Calculated properties

[r2SCAN meta-GGA] ZnTe in F-43m, +1.12% shear strain between [110] and [001]: me* = 0.11 m₀ [observed: unstrained ZnTe (F-43m): electron mass 0.13 m_e]